Crystal & Space group & System & Theory & Remark & Calculated band gap [eV] & experiment \\
\hline
hexagonal Ga2La & No. 191 & - & DFT (r2SCAN) & - & 0.00 & band gap 0 eV (a metal, no gap) \\
Sc5Sb4Te & I4/m & (001) surface, 8.7 Å film & DFT (PBEsol) & - & 0.00 & - \\
NaLiMnBr2Cl2 & Pm & - & r²SCANh & - & 4.37 & - \\
orthorhombic Hg4S2Se3Zn & No. 22 & - & DFT (r2SCAN) & - & 0.00 & - \\
orthorhombic As2BaCaCd & No. 36 & - & hybrid DFT (HSE06) & - & 1.35 & - \\
rhombohedral NiPt3S8 & No. 166 & - & r²SCAN+rVV10 & - & 0.37 & - \\
tetragonal AgAuSc & No. 107 & (1 1 0) face, 7.4 Å thick film & hybrid DFT (HSE06) & - & 0.00 & - \\
monoclinic BaIn2O4 & No. 11 & - & GW (G₀W₀@HSE06) & - & 4.15 & BaIn2O4 (monoclinic, P21/c): band gap 2.8 eV (powder, diffuse reflectance) \\
NbMoCo2Si2 & Pmn21 & - & r²SCAN+rVV10 & - & 0.00 & - \\
AlGdO3 perovskite & No. 62 & (1 0 0) face, 10.6 Å thick film & DFT (PBEsol) & - & 2.95 & bulk AlGdO3 (Pnma): optical gap 7.08 eV (host exciton energy) \\
monoclinic FeRuTa6 & No. 12 & - & r²SCAN+rVV10 & - & 0.00 & - \\
ZrPtGa & P-62m & - & DFT (LDA) & - & 0.00 & - \\
ScAsS4 & P-1 & - & HSE06+D3 & - & 2.32 & - \\
hexagonal BPt2 & No. 194 & - & hybrid DFT (HSE06) & - & 0.00 & - \\
hexagonal AuCoS2 & No. 194 & (11-20) face, 6.6 Å thick film & r²SCAN+rVV10 & - & 0.32 & - \\
Nb2Rh2In & I4/mmm & - & hybrid DFT (HSE06) & doubtful: it relaxed to a cell whose proportions differ from the given one's by over 8% & 0.00 & - \\
orthorhombic CaGeMg & No. 62 & (1 0 0) face, 11.1 Å thick film & optB86b-vdW & doubtful: the gap is so narrow that the bands may be crossed or inverted & 0.02 & - \\
hexagonal Co3GaSc2 & No. 194 & (10-10) face, 4.3 Å thick film & HISS & - & 0.00 & - \\
cubic MnTe2 & No. 205 & (0 0 1) face, 6.3 Å thick film & hybrid DFT (HSE06) & - & 0.00 & - \\
La4In2O & I4/mmm & - & vdW-DF-cx & - & 0.00 & - \\
CaAu2Si2 & - & (100) film, about 11 Å thick, with Ni for the outermost Au & DFT (PBEsol) & - & 0.00 & - \\
cubic AsMnRu2 & No. 225 & (1 1 0) face, 8.4 Å thick film & DFT (LDA) & - & 0.00 & - \\
Mg2Cd3SeSTe3 & C2221 & - & TASK & - & 2.61 & - \\
rhombohedral Nb2W5 & No. 166 & - & hybrid DFT (HSE06) & - & 0.00 & - \\